[DFT-PBEsol] ordered Ga0.25Al0.75N (P-4m2, tetragonal), ε_biax = +1% in the (100) plane: energy relative to the unstrained cell = 2.812 meV/atom, mean in-plane stress, positive in tension = 4.305 GPa
[DFT-HSE06] ZrPt2S2Te4 (P3m1), +2.25% biaxial strain in the (0001) plane: density of states within about 0.2 eV of the Fermi level = 0.316 states/eV per atom
[HISS+SOC] ScPd2Cu (I4/mmm, tetragonal): density of states within about 0.2 eV of the Fermi level = 0.242 states/eV per atom, mean Fermi velocity = 8.693 10⁵ m/s
[LDA (VWN)] CoRuAu2 (I-4m2), on the lattice of RuRhAu2: magnetic moment = 0.8 μB/atom
[DFT-PBEsol] La4GaPS2 (P2/m, monoclinic): volume = 26 Å³/atom
[r2SCAN+SOC] La2ScInN (P4/mmm, tetragonal) (remark: doubtful: the cell and its end members may not have kept one structure): energy of mixing from Sc3InN and La3InN in the Pm-3m structure = 95.95 meV/atom
[PBEsol+SOC] hexagonal Ni3In, ε_biax = +1.5% in the (11-20) plane: magnetic moment = 0.1 μB/atom
[DFT-PBEsol] Rb2NbSeBr5 (I4mm, tetragonal): elastic constant C44 = 7.88 GPa, highest zone-centre vibration of the computed cell = 336.8 cm⁻¹, Poisson's ratio (Hill average) = 0.291, longitudinal speed of sound in a polycrystal = 2.269 km/s, transverse speed of sound in a polycrystal = 1.231 km/s, elastic Debye temperature = 129.4 K
[DFT-HSE06] gallium(III) antimonide (GaSb) (P42/mnm, tetragonal): calculated smallest direct gap = 0.740 eV [experimental value: GaSb (zinc blende, F-43m): band gap 0.72 eV (300 K, optical absorption)]
[DFT-HSE06] TaV3C2N2 (P3m1) (remark: doubtful: it includes the strain energy of another functional's geometry): formation energy = -0.6 eV/atom
[DFT (LDA)] Ag2CuAl3 (P-3m1, trigonal): volume = 15 Å³/atom
[DFT-HSE06] Zr2CO (R-3m, rhombohedral), -1% uniaxial strain parallel to [0001]: volume = 12 Å³/atom